Computed values

Calculations on MnS2 (Pnnm) (+1.5% uniaxial strain along [100]) with GGA-PBE yield a net magnetic moment of 0.00 μB/atom. Calculations on NiFe (Pm-3m) with GGA-PBE yield a net magnetic moment of 1.80 μB/atom. Measurements on Fe0.5Ni0.5 (alloy, Fm-3m) find a saturation moment per atom of 1.56 μB (single crystal, 300 K, disordered, volume magnetization). Calculations on Rb3CoNi2F9 (P63/mmc) with PBE+U yield a net magnetic moment of 0.00 μB/atom. Calculations on VPt$_2$Se$_6$ (vanadium platinum selenide) (C2/m, no. 12) with r2SCAN+rVV10 yield a net magnetic moment of 0.18 μB/atom. With PBEsol+U, we obtain for BaSrNiWO6 (F-43m, no. 216) (ε_[001] = +1.6%, uniaxial) a net magnetic moment of 0.20 μB/atom. Calculations on Pr3GaC (Pm-3m) with GGA-PBE yield a net magnetic moment of 1.23 μB/atom. Calculations on grattarolaite (Fe$_3$O$_7$P) (-2.25% biaxial strain in the (0001) plane) with HSEsol (remark: not the ground state) yield a net magnetic moment of 1.36 μB/atom. Calculations on VAsBr (P3m1) (+2% uniaxial strain along [1-100]) with optB88-vdW yield a net magnetic moment of 0.30 μB/atom. Calculations on Fe$_4$Ti$_2$Mn$_2$Ge$_7$ (iron titanium manganese germanide) (I4/mmm, no. 139) with GGA-PBE yield a net magnetic moment of 0.79 μB/atom. With DFT-LDA, we obtain for LuCo$_4$B (lutetium cobalt boride) (P6/mmm, no. 191) (on the lattice of YCo4B) a net magnetic moment of 0.54 μB/atom. Experiment gives unstrained LuCo4B (P6/mmm) a saturation moment per atom of 0.357 μB. Calculations on CrN$_3$SiZr (P3m1, no. 156) with HSE06 hybrid DFT yield a net magnetic moment of 0.00 μB/atom. With HSE06@PBE, we obtain for Cs2MoNaF6 (Fm-3m) (+2.4% biaxial strain in the (111) plane) a net magnetic moment of 0.30 μB/atom. Calculations on Ti3MoRuCo (P4mm) (+1% biaxial strain in the (001) plane, other dimensions held) with GGA-PBE yield a net magnetic moment of 0.06 μB/atom. With PBE+U, we obtain for Gd$_3$Pd$_4$Si$_4$ (gadolinium palladium silicide) (Immm, no. 71) a net magnetic moment of 1.98 μB/atom. Calculations on PdFe2 (Fmmm) (on the lattice of MnFe2) with GGA-PBE yield a net magnetic moment of 1.68 μB/atom. With GGA-PBE, we obtain for CuAsF4 (Cmmm) (at 8 GPa) a net magnetic moment of 0.00 μB/atom. With HSE06 hybrid DFT, we obtain for HfVSe$_4$ (hafnium vanadium selenide) (Cmmm, no. 65) a net magnetic moment of 0.21 μB/atom. Calculations on CsCoPO4 (P21) with r2SCAN meta-GGA yield a net magnetic moment of 0.00 μB/atom. With revPBE, we obtain for Fe$_2$GeO$_4$ (Fd$\bar{3}$m, no. 227) a net magnetic moment of 1.14 μB/atom. With DFT-LDA, we obtain for CdNi$_2$O$_4$ (cadmium nickel oxide) (Fd$\bar{3}$m, no. 227) a net magnetic moment of 0.26 μB/atom. Calculations on KCrS2 (R-3m) (-3.6% biaxial strain in the (0001) plane) with PBEsol+U yield a net magnetic moment of 0.75 μB/atom. With GGA-PBEsol, we obtain for CuMn$_2$BiSe$_4$ (copper manganese bismuth selenide) (Cm, no. 8) (+2% uniaxial strain along [010], other dimensions held) a net magnetic moment of 0.00 μB/atom. Calculations on nickel (Fm$\bar{3}$m, no. 225) (-1% biaxial strain in the (111) plane) with GGA-PBEsol yield a net magnetic moment of 0.61 μB/atom. In experiments on unstrained Ni (Fm-3m), the saturation moment per atom is 0.6 μB (bulk). With GGA-PBEsol, we obtain for Mn$_2$Fe$_3$ intermetallic (C2/m, no. 12) a net magnetic moment of 1.62 μB/atom. With GGA-PBE, we obtain for Sc6Os7Ni16 (Fm-3m) a net magnetic moment of 0.00 μB/atom. With GGA-PBE, we obtain for Co$_2$Al$_3$ intermetallic (R$\bar{3}$m, no. 166) a net magnetic moment of 0.24 μB/atom. With PBE+U, we obtain for EuRh8CoSi2 (I41/amd) a net magnetic moment of 0.40 μB/atom. Calculations on Ta$_2$TiNbO$_8$ (tantalum titanium niobium oxide) (Imm2, no. 44) with GGA-PBE yield a net magnetic moment of 0.12 μB/atom. With PBE+U, we obtain for NiTiF$_6$ (nickel titanium fluoride) (Fm$\bar{3}$m, no. 225) a net magnetic moment of 0.25 μB/atom. Calculations on TiBiFe2O6 (R3, no. 146) with revTPSS yield a net magnetic moment of 0.00 μB/atom. Calculations on BaFe$_2$I$_2$P$_2$ (C2/m, no. 12) (on the lattice of BaFe2P2Br2) with PBEsol+U yield a net magnetic moment of 0.60 μB/atom. Calculations on LiNbO3-type nickel titanium trioxide (+1% biaxial strain in the (0001) plane) with r2SCAN meta-GGA yield a net magnetic moment of 0.00 μB/atom. When unstrained NiTiO3 (R-3) is measured, the saturation moment per atom is 0.446 μB (in a saturating field, 1.5 K, pulsed-field magnetisation).